Simulation summary

HfNbMo6 (P4/mmm, No. 123) was studied in PET-OMat-S (machine-learned potential), where its C44 equals 65.80 GPa, its Voigt-Reuss-Hill Poisson ratio ν_VRH equals 0.337, its longitudinal acoustic velocity (polycrystalline average) equals 5.507 km/s, its transverse elastic wave velocity in the polycrystal equals 2.732 km/s and its Debye temperature (elastic) equals 358.1 K.

TiGeO4 (I-4m2, No. 119) (-2.4% biaxial strain in the (110) plane) was studied in DFT (r2SCAN), where its εzz (z normal to the (110) plane) equals 2.503 %.

Experimentally, unstrained KN3 (I4/mcm) has a highest zone-centre phonon of 2030 cm⁻¹ (powder, IR spectroscopy). KN3 (R-3m) (+2.25% shear strain between [1-100] and [11-20]) was studied in DFT-PBEsol (remark: without LO-TO splitting), where its maximum zone-center phonon frequency (no LO-TO splitting) equals 2135 cm-1.

Within DFT (LDA), AlBP2 (R3m, No. 160) (+2% uniaxial strain along [0001]) is found to have an atomic volume of 16 Å^3/atom.

Within DFT-PBEsol, Cd3ZnSTe3 (R3m, No. 160) (-3% biaxial strain in the (11-20) plane) is found to have an atomic volume of 29 Å^3/atom.

CdHgZn2S4 (Cm, No. 8) (+1.5% uniaxial strain along [010], other dimensions held) was studied in DFT-PBEsol (remark: doubtful), where its static dielectric constant equals 12.

In the lab, AlN (F-43m) shows a smallest direct gap of 5.93 eV (film, spectroscopic ellipsometry). Within GW (G0W0@HSE06), aluminium nitride (AlN) (F-43m, No. 216) (-0.75% uniaxial strain along [111]) is found to have a theoretical minimum direct band gap of 6.494 eV.

Within MACE-MPA-0 (machine-learned potential), PbCd2SeTe2 (Cm, No. 8) is found to have an atomic volume of 38 Å^3/atom.

Within PET-MAD-S 1.6 (machine-learned potential), ordered SnS0.5Se0.5 (I41/amd, No. 141) is found to have a lowest optical phonon frequency at Γ (imaginary shown as negative) of -102.1 cm-1.

AcBr2I (Cmcm, No. 63) was studied in DFT (r2SCAN), where its formation energy equals -2.4 eV per atom.

Experimentally, YCuMo2O8 (Pbca) has a volume of 14.91 Å³/atom (diffraction). YCuMo2O8 (P-1, No. 2) was studied in hybrid DFT (HSE06), where its atomic volume equals 13 Å^3/atom.

MoSnS4 (I-4) was studied in mBEEF (remark: doubtful: the gap is so narrow that the bands may be inverted), where its hole conductivity effective mass (directional harmonic mean) equals 0.340 m₀.